{"formula": "ordered Si0.5Sn0.5", "sg": "C2/c, No. 15", "case": "+1% biaxial strain in the (001) plane", "xc": "r²SCAN", "atomic volume [Å³/atom]": 27.1}
{"formula": "CuBS2", "sg": "R3m, No. 160", "xc": "GGA-PBE", "formation energy per atom [eV atom⁻¹]": -0.12}
{"formula": "HfCo2PtSi4", "sg": "Pm, No. 6", "xc": "GGA-PBE", "average nearest-neighbor distance at the 13-coordinate Pt site [Å]": 2.851}
{"formula": "ordered Sn0.5Ge0.5O", "sg": "Cmc2_1, No. 36", "xc": "rev-vdW-DF2", "formation energy per atom [eV atom⁻¹]": -1.26}
{"formula": "PbZrO3 (lead zirconate)", "sg": "Pm-3m, No. 221", "case": "on the lattice of PbTiO3", "xc": "GGA-PBEsol", "bulk modulus [GPa]": 316, "measured": "unstrained PbZrO3 (orthorhombic (I), Pbam): bulk modulus = 154 GPa (K0' fixed at 4, Birch-Murnaghan fit, X-ray diffraction)"}
{"formula": "ordered Sc0.5Al0.5N", "sg": "R3m, No. 160", "case": "on the lattice of GaAlN2", "xc": "rev-vdW-DF2", "calculated minimum direct band gap [eV]": 3.190}
{"formula": "GaAs (gallium arsenide)", "sg": "F-43m, No. 216", "case": "on the lattice of GaP", "xc": "GGA-PBEsol", "low-frequency dielectric constant": 13.2, "measured": "unstrained GaAs (zincblende, F-43m): static permittivity = 13.1 (298 K)"}
{"formula": "ordered Ga0.5Al0.5N", "sg": "P4/mmm, No. 123", "case": "+1.6% biaxial strain in the (001) plane, other dimensions held", "xc": "GGA-PBEsol", "lowest zone-center optical phonon frequency (negative if imaginary) [cm⁻¹]": 205.4, "direction-averaged optical dielectric constant": 6.751, "mean long-wavelength refractive index": 2.598, "measured": "Ga0.5Al0.5N (alloy, P63mc): electronic permittivity = 4.4 (film, in the basal plane, infrared ellipsometry)"}